cesium gold oxide (Cs₄Au₂O) [I4̄2m, tetragonal]; DD-RSH-CAM with spin-orbit coupling; calculated bandgap: 1.87 eV
cesium praseodymium zinc telluride (CsPrZnTe₃) [Cmcm, orthorhombic]; HSE06 (remark: 4f levels left out); calculated bandgap: 2.06 eV [observed: band gap 2.12 eV (orthorhombic, approximate)]
barium cobalt oxide (Ba₂Co₃O₈) [P1̄, triclinic]; r2SCAN+U; calculated bandgap: 1.02 eV
Sc₂BC₂ [I4/mmm, tetragonal]; PBE; calculated bandgap: 0.00 eV
gadolinium tantalum beryllium boride (GdTa₂BeB₅) [P6₃/mmc, hexagonal]; r2SCAN; calculated bandgap: 0.00 eV
Cu2ZnSnS4 [I-42m]; HSE06 with spin-orbit coupling; calculated bandgap: 1.15 eV
lithium strontium arsenide (LiSrAs) [P2₁3, cubic]; r2SCAN; calculated bandgap: 1.68 eV
CaMg2N2 [P-3m1]; HSE06; calculated bandgap: 3.28 eV [observed: band gap 3.25 eV (powder, optical reflectance)]
MnFe₂Co intermetallic [F4̄3m, cubic]; r2SCAN; calculated bandgap: 0.00 eV
Be₂BaSi₂O₇ [Fmm2, orthorhombic]; HSE06; calculated bandgap: 7.34 eV
TlYSe2 [R-3m]; r2SCAN; calculated bandgap: 1.20 eV
YB₃C₃ [Pmma, orthorhombic]; PBE; calculated bandgap: 0.00 eV
NbAlSe₄Br₄ [P1̄, triclinic]; HSE06; calculated bandgap: 0.47 eV
Ir₂BaGeAs [I4mm, tetragonal]; r2SCAN; calculated bandgap: 0.00 eV
Li2BeH4 [P21/c]; DD-RSH-CAM; calculated bandgap: 7.36 eV
iron oxide (Fe₂O₃) [C2/m, monoclinic]; r2SCAN; calculated bandgap: 1.26 eV [observed: Fe2O3 (hematite, R-3c): band gap 2.1 eV (n-type)]